Computed values

BiSb3I12 [R3] was studied in HSE06, where its computed band gap equals 2.6 eV.

Within rev-vdW-DF2, Sb substituting for Te in Hf2ZrSe5Te [P3m1] (1 in 4) is found to have a density of states within about 0.4 eV of the Fermi level of 0.194 states/eV per atom.

the orthorhombic ruthenium diboride(100) surface [Pmmn] (8.5 Å thin film) was studied in PBE, where its work function equals 5.0 eV.

Within PET-OMAD-S (machine-learned potential), B substituting for Al (next to 4 Ag and 8 Al) in Ag3Al4 [I4/mmm] (1 in 20) is found to have a substitution energy of 1.9 eV.

Within PBE, a Sc-for-W substitution (Sc$_\text{W}$) in hexagonal ordered W$_{0.5}$Mo$_{0.5}$Se$_2$ [P-6m2] (1 of 4 replaced) (remark: doubtful: it includes the strain energy of another functional's geometry) is found to have a substitution energy of -0.5 eV.

A N-for-C substitution (N$_\text{C}$) in rhombohedral Ti$_3$AlC [R-3m] (1 of 7 replaced) was studied in PBEsol, where its density of states within about 0.4 eV of the Fermi level equals 0.678 states/eV per atom.

Within LDA, the trigonal Al$_5$InN$_6$(10-10) surface [P31m] (4.8 Å thin film) is found to have an ionization energy of 5.8 eV.

Within HSE06@PBE, a nanosheet of orthorhombic HfZrO$_3$Te [Pmm2] (2L) (remark: doubtful) is found to have an electron affinity of 3.8 eV.

Within PBEsol, the (110) surface of HfTiN2 [P4/mmm] (10.9 Å film) is found to have a density of states within about 0.2 eV of the Fermi level of 0.389 states/eV per atom.

Within PBEsol, the (001) surface of rock-salt HfN [Fm-3m] (13.6 Å film) (remark: doubtful: it includes the strain energy of another functional's geometry) is found to have a surface energy of 1.8 J/m2.

In experiments on bulk AlAs (F-43m), the band gap is 2.16 eV. The (110) surface of zinc-blende AlAs [F-43m] (10.1 Å film) was studied in r2SCAN+rVV10, where its computed band gap equals 1.1 eV.

Within PBE+D3(BJ), a sheet of InGaSe2 [R3m] (2 layers) is found to have a cleavage energy of 0.3 J/m2.

the MnP-type nickel germanide(100) surface (5.3 Å thin film) was studied in r²SCAN (remark: doubtful), where its density of states within about 0.2 eV of the Fermi level equals 0.594 states/eV per atom.

Within r²SCAN, a neutral Pd vacancy (V$_\text{Pd}$) in rhombohedral PdAu [R-3m] (Au-rich limit, 32-atom supercell) is found to have a formation energy of 1.1 eV.

Within EAM (force field), tetragonal FeCoPtNi [P4mm] is found to have a lowest optical phonon at the zone centre (negative if imaginary) of 108.5 cm⁻¹.

orthorhombic CuAl$_4$ [Immm] was studied in PBEsol, where its lattice constant a equals 2.767 Å, its lattice constant b equals 3.874 Å, its lattice constant c equals 14.04 Å, its density equals 3.783 g/cm³, its mean distance to the nearest neighbour equals 2.712 Å and its shortest distance between two atoms equals 2.650 Å.